First-principles data

HGaO<sub>2</sub> (No. 58), in the unit cell of HAlO<sub>2</sub> | GLLB-SC | calculated smallest direct gap: 7.187 eV [expt.: HGaO2 (α, orthorhombic, Pnma): optical gap = 5.27 eV (direct allowed, sol-gel film on quartz annealed at 300 C, UV-VIS absorption)]
B<sub>2</sub>AsSb (No. 160), under an applied pressure of 2 GPa | HSE06@PBE | calculated smallest direct gap: 2.237 eV
cubic boron arsenide (No. 216), (001) in-plane biaxial strain of +1.5% | GFN1-xTB (tight binding) | calculated smallest direct gap: 3.180 eV [expt.: unstrained BAs (zinc blende, F-43m): smallest direct gap = 4.12 eV (300 K, spectroscopic ellipsometry)]
rock-salt lithium chloride (No. 225), (110) biaxial strain, ε<sub>∥</sub> = +3%, ε<sub>⊥</sub> = 0 | GGA-PBEsol | calculated smallest direct gap: 5.949 eV [expt.: unstrained LiCl (NaCl structure, Fm-3m): band gap = 9.4 eV]
CaSe (Fm-3m), on the lattice of PbSe | HSE06@PBE | calculated smallest direct gap: 3.788 eV [expt.: unstrained CaSe (Fm-3m): smallest direct gap = 4.9 eV]
antifluorite Rb2S (Fm-3m) | PBE0@PBE | calculated smallest direct gap: 4.191 eV
carbon (No. 227), +0.8% [001] uniaxial strain | PBE+D4 | calculated smallest direct gap: 5.601 eV [expt.: unstrained C (diamond, Fd-3m): smallest direct gap = 7.35 eV]
B3 aluminum phosphide, under an applied pressure of 3 GPa | GW (G₀W₀@PBE) | calculated smallest direct gap: 4.491 eV [expt.: AlP (zincblende, F-43m) at ambient pressure: smallest direct gap = 3.63 eV (4 K, optical)]
antifluorite lithium sulfide (No. 225), (110) in-plane biaxial strain of +1.5% | GW (G₀W₀@PBE) | calculated smallest direct gap: 5.899 eV
antifluorite rubidium selenide (No. 225) | HSE06@PBE | calculated smallest direct gap: 2.956 eV
antifluorite sodium oxide | GGA-PBE | calculated smallest direct gap: 1.859 eV
anatase titanium dioxide | revPBE | calculated smallest direct gap: 2.499 eV [expt.: smallest direct gap = 3.5 eV (anatase)]
lanthanum aluminate (No. 187) | GW (G₀W₀@PBE) | calculated smallest direct gap: 3.806 eV [expt.: LaAlO3 (perovskite, R-3c): band gap = 5.6 eV]
α-lithium oxide, (001) biaxial strain, ε<sub>∥</sub> = -3%, ε<sub>⊥</sub> = 0 | HSE06@PBE | calculated smallest direct gap: 7.611 eV
GeSi<sub>3</sub> (No. 42) | GGA-PBEsol (remark: doubtful: the gap is so narrow that the bands may be crossed or inverted) | calculated smallest direct gap: 0.265 eV
SnGeSe<sub>4</sub> (No. 82) | LDA | calculated smallest direct gap: 0.900 eV
Mg<sub>2</sub>BaSb<sub>2</sub> (No. 164), (0001) in-plane biaxial strain of +0.8% | HSE06@PBE | calculated smallest direct gap: 2.035 eV
B<sub>2</sub>NP (No. 156), under an applied pressure of 1.5 GPa | GGA-PBEsol (remark: doubtful: the gap is so narrow that the bands may be crossed or inverted) | calculated smallest direct gap: 0.900 eV
rutile SnO2 (P42/mnm) | HSE06@PBE | calculated smallest direct gap: 2.716 eV [expt.: band gap = 3.6 eV (300 K, optical)]
sphalerite (zinc sulfide) | GW (G₀W₀@PBE) | calculated smallest direct gap: 3.387 eV [expt.: band gap = 3.54 eV (β, 300 K)]
half-Heusler PdScSb | HSE | calculated smallest direct gap: 1.540 eV
LiKTe (No. 129), under an applied pressure of 1 GPa | GGA-PBEsol | calculated smallest direct gap: 2.655 eV
zinc-blende boron nitride, (001) in-plane biaxial strain of -0.5% | non-SCC DFTB (tight binding) | calculated smallest direct gap: 8.976 eV [expt.: BN (hexagonal (h-BN), P63/mmc): smallest direct gap = 6.4 eV (film, 300 K, photocurrent spectroscopy)]
AlBAs<sub>2</sub> (No. 115) | PBE+D4 | calculated smallest direct gap: 0.681 eV